Simulation summary

With rSCAN, we obtain for BaNbF6 (Fm-3m) (on the lattice of SrNbF6) (remark: doubtful: the average over energy may be far from the value at the Fermi level itself, and can even change the other way) a density of states within about 0.2 eV of the Fermi level of 1.691 states/eV per atom.
Calculations on triclinic C20H14N4 (P-1, #2) (at 3 gigapascals) with r²SCAN+D3(BJ) yield a theoretical band gap of 1.89 eV.
With PET-OMAD-S (machine-learned potential), we obtain for cubic niobium oxide NbO (Pm-3m, #221) ([111] axis strained uniaxially by +0.75%) an energy relative to the unstrained cell of 0.449 meV/atom and a uniaxial stress, positive in tension of 1.644 GPa.
With HSE06+D3(BJ), we obtain for monoclinic C20H8N2S4 (P2_1, #4) (at 3 gigapascals) a theoretical band gap of 2.27 eV.
With r²SCAN+D3(BJ), we obtain for monoclinic ordered Mg2SeI1.5Br0.5 (Cm, #8) (remark: doubtful) an electron effective mass of 0.40 electron masses.
With MACE-MPA-0+D3(BJ) (machine-learned potential), we obtain for Mg2Hg6S5Se3 (P3m1) (-2.4% biaxial strain in the (11-20) plane) a volume of 25.9 Å³ per atom.
With PBEsol, we obtain for monoclinic yttrium sulfide Y2S3 (P2_1/m, #11) (with the lattice vectors of Bi2S3) an elastic Debye temperature of 257.6 K.
Calculations on tetragonal TaZrInAl intermetallic (P4mm, #99) with PET-OMAD-S (machine-learned potential) yield an elastic constant C44 of 92.08 GPa, a Poisson's ratio (Hill average) of 0.313, a longitudinal speed of sound in a polycrystal of 4.607 km/s, a transverse speed of sound in a polycrystal of 2.403 km/s and an elastic Debye temperature of 301.7 K.
With r²SCAN+rVV10, we obtain for trigonal ordered In0.25Al0.75Sb0.625As0.375 (P3m1, #156) ((0001)-plane biaxial strain: -1.5%) a median energy of the optical transitions of 4.079 eV, an energy relative to the unstrained cell of 5.288 meV/atom and a mean in-plane stress, positive in tension of -2.051 GPa.
With HSE06, we obtain for rhombohedral ordered Cd0.4Zn0.6Se0.6Te0.4 (R3m, #160) (with the lattice vectors of Hg2Zn3Se3Te2) a theoretical band gap of 0.82 eV.
With HSE06, we obtain for Nb3TaMo4 (P4/mmm) a volume of 16.4 Å³ per atom.
With SevenNet-0 (machine-learned potential), we obtain for ZrMn6GaSi5 (P-6m2) a bulk modulus of 174 GPa.
Calculations on NpP (Fm-3m) with PBEsol+SOC yield a magnetic moment of 1.48 μB per atom.
Calculations on Hf2ZrSe4Te2 (Cm) with BEEF-vdW yield a density of states within about 0.2 eV of the Fermi level of 0.126 states/eV per atom.
With PBEsol, we obtain for tetragonal MnCo2PtNi4 intermetallic (P4/mmm, #123) a longitudinal speed of sound in a polycrystal of 5.599 km/s, a transverse speed of sound in a polycrystal of 3.047 km/s and an elastic Debye temperature of 451.8 K.
Calculations on rhombohedral yttrium scandium aluminum oxide Y2ScAlO6 (R-3, #148) (+1.6% strain along [0001], no Poisson relaxation) with PBEsol (remark: without LO-TO splitting) yield a highest zone-center phonon of 699 cm⁻¹.
With PET-OMAD-S (machine-learned potential), we obtain for tetragonal CaMg2BN3 (I4/mmm, #139) a bulk modulus of 103 GPa.
With OFR2, we obtain for monoclinic platinum nickel germanide Pt3NiGe4 (Pm, #6) (remark: doubtful: it includes the strain energy of another functional's geometry) a formation energy of -0.42 eV per atom.
With HSE06, we obtain for orthorhombic iron cobalt nickel germanide Fe2CoNiGe8 (Immm, #71) ((010)-plane biaxial strain: +1.6%) a density of states within about 0.4 eV of the Fermi level of 0.221 states/eV per atom, a spin polarisation near the Fermi level of -4.61 % and a largest spin moment on one atom of 1.705 μB.
With PET-MAD-S 1.6 (machine-learned potential), we obtain for orthorhombic BeZn3TeS3 (Imm2, #44) (Cm configuration, 42% heteroatomic pairs) a transverse speed of sound in a polycrystal of 2.856 km/s and an elastic Debye temperature of 347.3 K.
With PBEsol, we obtain for rhombohedral lithium nitride LiN3 (R-3m, #166) ([0001]–[1-100] shear strain: +2.25%) an energy relative to the unstrained cell of -0.262 meV/atom and a shear stress of -0.325 GPa.
With SevenNet-l3i5 (machine-learned potential), we obtain for rhombohedral manganese silicide Mn6Si (R-3m, #166) a shear modulus (Hill average) of 71.40 GPa, a Young's modulus (Hill average) of 191.0 GPa, an elastic constant C11 of 377.7 GPa, an elastic constant C12 of 141.7 GPa, an elastic constant C13 of 98.59 GPa and an elastic constant C33 of 340.3 GPa.
Calculations on trigonal ordered Sc0.5Ga0.5N (P-3m1, #164) (with the lattice vectors of InGaN2) with r²SCAN yield an onset of strong absorption (10 per μm) of 2.383 eV, a reflectance at 589 nm of 29.37 %, a refractive index at 589 nm of 3.343, an extinction coefficient at 589 nm of 0.266, a refractive index at 193 nm of 2.600 and an extinction coefficient at 193 nm of 2.019.
Calculations on AlB2-type TiB2 with LDA yield a density of states within about 0.2 eV of the Fermi level of 0.131 states/eV per atom.
Calculations on monoclinic GeBr4 (C2/c, #15) (at 8 gigapascals) with PBEsol+D3(BJ) yield a theoretical smallest direct gap of 2.591 eV.
Calculations on orthorhombic ZrPd6Ga intermetallic (Cmmm, #65) (Cmmm atomic arrangement) with PET-OMat-S (machine-learned potential) yield a shear modulus (Hill average) of 55.34 GPa, a Young's modulus (Hill average) of 148.2 GPa, a highest zone-centre vibration of the computed cell of 209.2 cm⁻¹, an energy relative to the P4/mmm order of 34.67 meV/atom, a Poisson's ratio (Hill average) of 0.339 and a longitudinal speed of sound in a polycrystal of 4.644 km/s.
Calculations on rhombohedral ordered SnS0.4Se0.2Te0.4 (R-3m, #166) ((0001)-plane biaxial strain: +1.6%) with PET-OMAD-S (machine-learned potential) yield a volume of 27.1 Å³ per atom.
With AM05, we obtain for orthorhombic FePtPdNi intermetallic (Pmm2, #25) ((100)-plane biaxial strain: -3.6%) a magnetic moment of 1.11 μB per atom.
With PBEsol, we obtain for rhombohedral ScPd2Ga4 intermetallic (R-3m, #166) a volume of 16.4 Å³ per atom.
With SOGGA, we obtain for tetragonal barium lanthanum manganese sulfide BaLa2MnS5 (I4/mcm, #140) (AFM, alternating (101) planes) a largest spin moment on one atom of 3.950 μB. When BaLa2MnS5 (I4/mcm) is measured, the ordered moment is 4.21 μB (for Mn, at 7 K, by neutron diffraction, on a powder).
With HSE12, we obtain for tetragonal potassium thallium chloride KTlCl4 (I4_1/a, #88) ((100)-plane biaxial strain: +3%) a theoretical smallest direct gap of 4.231 eV.
With rVV10, we obtain for triclinic C4H20B4Cl2N2O6 (P-1, #2) ([010] axis strained uniaxially by +0.8%) an energy relative to the unstrained cell of 0.080 meV/atom and a uniaxial stress, positive in tension of 0.186 GPa.